DFT results

Task: estimate the PET-OMAD-S (machine-learned potential) result for Zr2CN [P4/mmm] (on the lattice of Nb2CN).
Answer: lowest optical phonon frequency at Γ (imaginary shown as negative) 244.5 cm-1

Task: estimate the PET-OMat-S (machine-learned potential) result for YMnAl [P4/nmm, tetragonal].
Answer: lowest optical phonon frequency at Γ (imaginary shown as negative) 98.41 cm-1

Q: What does PET-OMat-S (machine-learned potential) give for BiCrO3 [R32] (-2% uniaxial strain along [0001])?
A: The lowest optical phonon frequency at Γ (imaginary shown as negative) is 102.0 cm-1.

Task: estimate the PET-OMat-S (machine-learned potential) result for Rb3CoF6 (rubidium hexafluorocobaltate(III)) [I4/mmm, tetragonal].
Answer: lowest optical phonon frequency at Γ (imaginary shown as negative) -109.1 cm-1

Task: estimate the DFT-r2SCAN result for B1 aluminium nitride (+1.6% biaxial strain in the (111) plane).
Answer: lowest optical phonon frequency at Γ (imaginary shown as negative) 434.0 cm-1

Task: estimate the DFT-PBE result for W3Ag [P2/m, monoclinic].
Answer: lowest optical phonon frequency at Γ (imaginary shown as negative) 28.81 cm-1

Q: What does PET-OMat-S (machine-learned potential) give for SrCdPCl [Pmm2]?
A: The lowest optical phonon frequency at Γ (imaginary shown as negative) is 60.95 cm-1.

Task: estimate the rigid-ion Morse (force field) result for Mg3ZnO4 [P4/mmm].
Answer: lowest optical phonon frequency at Γ (imaginary shown as negative) 145.6 cm-1

Q: What does r2SCAN+D3(BJ) give for MoSnSi [P3212, trigonal]?
A: The lowest optical phonon frequency at Γ (imaginary shown as negative) is 113.6 cm-1.

Q: What does PBEsol+U give for MgZnSeTe [Pmm2, orthorhombic] (+1% biaxial strain in the (001) plane)?
A: The lowest optical phonon frequency at Γ (imaginary shown as negative) is 53.18 cm-1.

Task: estimate the DFT-r2SCAN result for In2AsSb [P-4m2] (on the lattice of In2PSb).
Answer: lowest optical phonon frequency at Γ (imaginary shown as negative) 39.67 cm-1

Task: estimate the DFT-PBE result for ordered HgSe0.5Te0.5 [R3m, rhombohedral].
Answer: lowest optical phonon frequency at Γ (imaginary shown as negative) 18.92 cm-1

Q: What does SevenNet-0 (machine-learned potential) give for GaAlNAs [P3m1] (+1% biaxial strain in the (0001) plane)?
A: The lowest optical phonon frequency at Γ (imaginary shown as negative) is 88.78 cm-1.

Task: estimate the PET-OMAD-S (machine-learned potential) result for ordered Ta0.5Nb0.5P [Imm2, orthorhombic] (+1% biaxial strain in the (001) plane).
Answer: lowest optical phonon frequency at Γ (imaginary shown as negative) 149.6 cm-1

Task: estimate the DFT-PBE result for Pd3HgC [Pm-3m, cubic].
Answer: lowest optical phonon frequency at Γ (imaginary shown as negative) 88.75 cm-1

Task: estimate the EAM (force field) result for ordered W0.25Mo0.75 [Cmmm, orthorhombic].
Answer: lowest optical phonon frequency at Γ (imaginary shown as negative) 100.2 cm-1

Q: What does DFT-PBE give for Hf5SiN8 [F-43m]?
A: The lowest optical phonon frequency at Γ (imaginary shown as negative) is 42.48 cm-1 and the signed birefringence (nε − nω) is 0.000.

Task: estimate the DFT-PBE result for RbO3I [R3m, rhombohedral].
Answer: lowest optical phonon frequency at Γ (imaginary shown as negative) 66.67 cm-1, orientationally averaged electronic relative permittivity εr,∞ 3.375, n∞ (orientational average) 1.837 and signed birefringence (nε − nω) -0.135

Task: estimate the DFT-PBE result for BaTiTe2H2 [Pmm2, orthorhombic] (+2.25% biaxial strain in the (100) plane, other dimensions held).
Answer: lowest optical phonon frequency at Γ (imaginary shown as negative) 56.96 cm-1

Q: What does SevenNet-0 (machine-learned potential) give for MnHI [P63/mmc, hexagonal]?
A: The lowest optical phonon frequency at Γ (imaginary shown as negative) is 35.71 cm-1.

Task: estimate the DFT-PBEsol result for hcp aluminium [P63/mmc, hexagonal].
Answer: lowest optical phonon frequency at Γ (imaginary shown as negative) 142.2 cm-1

Task: estimate the PET-OMAD-S+D3(BJ) (machine-learned potential) result for ordered In0.5Ga0.5Se [P63mc, hexagonal].
Answer: lowest optical phonon frequency at Γ (imaginary shown as negative) 19.00 cm-1

Task: estimate the DFT-PBEsol result for In2GaAlAs4 [Cm, monoclinic] (on the lattice of In2GaAlP4).
Answer: lowest optical phonon frequency at Γ (imaginary shown as negative) 27.73 cm-1

Task: estimate the DFT (LDA) result for Ga2Al2As3Sb [Pm].
Answer: lowest optical phonon frequency at Γ (imaginary shown as negative) 56.85 cm-1

Q: What does DFT-PBEsol give for ordered Sc0.5Al0.5N [R-3m, rhombohedral]?
A: The lowest optical phonon frequency at Γ (imaginary shown as negative) is 217.2 cm-1 and the orientationally averaged electronic relative permittivity εr,∞ is 8.106.

Q: What does DFT-PBE give for cubic indium monophosphide [F-43m, cubic] (-3% uniaxial strain along [110], other dimensions held)?
A: The lowest optical phonon frequency at Γ (imaginary shown as negative) is 291.3 cm-1.

Q: What does MACE-MPA-0 (machine-learned potential) give for Sc3Al2InN6 [C2/m, monoclinic]?
A: The lowest optical phonon frequency at Γ (imaginary shown as negative) is -219.1 cm-1.

Q: What does DFT-PBEsol give for a sheet of SnCdO2?
A: The lowest optical phonon frequency at Γ (imaginary shown as negative) is 112.4 cm-1.

Q: What does DFT-PBE give for an atomically thin sheet of HfSTe (+1.5% biaxial strain in its plane)?
A: The lowest optical phonon frequency at Γ (imaginary shown as negative) is 75.32 cm-1.

Q: What does DFT-PBEsol give for MoN (molybdenum mononitride) [P63/mmc, hexagonal] (-1.6% biaxial strain in the (0001) plane)?
A: The lowest optical phonon frequency at Γ (imaginary shown as negative) is 119.5 cm-1.

In experiments on unstrained HfS2 (P-3m1), the electronic permittivity is 6.3 (in the basal plane, FTIR micro-reflectance) and the refractive index is 2.49.
Task: estimate the PBE+D3(BJ) result for 1T-hafnium(IV) sulfide (+0.8% biaxial strain in the (0001) plane).
Answer: lowest optical phonon frequency at Γ (imaginary shown as negative) 150.5 cm-1, orientationally averaged electronic relative permittivity εr,∞ 8.802 and n∞ (orientational average) 2.967

Q: What does DFT-PBEsol give for rocksalt silver monochloride [Fm-3m, cubic] (+0.8% biaxial strain in the (111) plane)?
A: The lowest optical phonon frequency at Γ (imaginary shown as negative) is 111.2 cm-1.